First-principles data

monoclinic TiPt3TeSe7 (Cm) (+0.8% (001) biaxial strain) was studied in r²SCAN+D3(BJ), where its unit-cell parameter a equals 11.71 Å, its unit-cell edge length b equals 7.449 Å, its lattice parameter c equals 8.408 Å, its volumetric mass density equals 7.955 g cm⁻³, its mean distance to the closest neighbouring atom equals 2.498 Å and its min. Te–1NN distance equals 2.643 Å.
Experimentally, YNbO4 (C2/c) has a = 7.645, b = 10.999, c = 5.317 Å (structure refinement by Weitzel & Schröcke, on the paper's own axes). Experimentally, unstrained YNbO4 (β-fergusonite, C2/c) has a density of 5.57 g/cm³ (calculated from cell). Within DFT-HSE06, fergusonite YNbO4 (C2/c) (-2.25% biaxial strain in the (010) plane) is found to have a unit-cell parameter a of 6.875 Å, a unit-cell edge length b of 11.15 Å, a lattice parameter c of 4.952 Å, a volumetric mass density of 5.734 g cm⁻³, a mean distance to the closest neighbouring atom of 1.929 Å and a min. Nb–1NN distance of 1.837 Å.
Within DFT-PBEsol, tetragonal AlAgGeS4 (I-4) (+1% uniaxial strain parallel to [001]) is found to have a unit-cell parameter a of 5.568 Å, a lattice parameter c of 9.910 Å, a volumetric mass density of 3.629 g cm⁻³, a mean distance to the closest neighbouring atom of 2.282 Å, a min. S–1NN distance of 2.242 Å and a longest S–neighbour distance in the first coordination sphere of 2.492 Å.
orthorhombic ordered SrSn0.75Si0.25 (Pmm2) was studied in DFT-r2SCAN, where its unit-cell parameter a equals 4.429 Å, its unit-cell edge length b equals 5.034 Å, its lattice parameter c equals 11.90 Å, its volumetric mass density equals 4.599 g cm⁻³, its mean distance to the closest neighbouring atom equals 3.126 Å and its min. Si–1NN distance equals 2.781 Å.
Within r²SCAN+D3(BJ), monoclinic C10H8I2N2Pt (C2/c) is found to have a unit-cell parameter a of 17.18 Å, a unit-cell edge length b of 9.809 Å, a lattice parameter c of 7.462 Å, a volumetric mass density of 3.413 g cm⁻³, a mean distance to the closest neighbouring atom of 1.303 Å and a lattice parameter β (conventional cell) of 110.6 °.
Within DFT-HSE06, rhombohedral CuKRb2Cs2Sb2 (R-3m) (+1% (10-10) biaxial strain) is found to have a unit-cell parameter a of 6.300 Å, a lattice parameter c of 29.27 Å, a volumetric mass density of 3.842 g cm⁻³, a mean distance to the closest neighbouring atom of 3.298 Å, a min. K–1NN distance of 3.909 Å and a longest K–neighbour distance in the first coordination sphere of 4.378 Å.
Within DFT-PBEsol, tetragonal Ni2CoMo (P4/mmm) is found to have a unit-cell parameter a of 3.510 Å, a lattice parameter c of 3.706 Å, a volumetric mass density of 9.903 g cm⁻³ and a mean distance to the closest neighbouring atom of 2.482 Å.
In experiments on unstrained Fe3B (tetragonal, I-4), the density is 7.3 g/cm³. Within DFT-PBEsol, Fe3B (I-42m) (+3% biaxial strain in the (001) plane) is found to have a unit-cell parameter a of 8.682 Å, a lattice parameter c of 4.066 Å, a volumetric mass density of 7.729 g cm⁻³, a mean distance to the closest neighbouring atom of 2.132 Å, a min. B–1NN distance of 2.118 Å and a longest B–neighbour distance in the first coordination sphere of 2.185 Å.
In experiments on unstrained Pd3S (Ama2), the density is 9.58 g/cm³ (single crystal). orthorhombic Pd3S (Cmcm) (-2% (010) biaxial strain) was studied in DFT-r2SCAN, where its unit-cell parameter a equals 7.211 Å, its unit-cell edge length b equals 5.460 Å, its lattice parameter c equals 6.279 Å, its volumetric mass density equals 9.440 g cm⁻³, its mean distance to the closest neighbouring atom equals 2.326 Å and its min. Pd–1NN distance equals 2.306 Å.
Within DFT-r2SCAN, tetragonal LiBGeS4 (I-4) (ordered I-4 structure with 100% unlike-atom pairs) is found to have a unit-cell parameter a of 5.550 Å, a lattice parameter c of 8.659 Å, a volumetric mass density of 2.722 g cm⁻³ and a mean distance to the closest neighbouring atom of 2.044 Å.
cubic Zn4RuY (F-43m) was studied in DFT-r2SCAN, where its unit-cell parameter a equals 7.177 Å, its volumetric mass density equals 8.112 g cm⁻³ and its mean distance to the closest neighbouring atom equals 2.661 Å.
Measurements on NiS2 (vaesite, pyrite type, Pa-3) find a density of 4.45 g/cm³ (X-ray density from cell). Within r²SCAN+D3(BJ), trigonal NiS2 (P-3m1) is found to have a unit-cell parameter a of 3.348 Å, a lattice parameter c of 4.714 Å, a volumetric mass density of 4.458 g cm⁻³ and a mean distance to the closest neighbouring atom of 2.250 Å.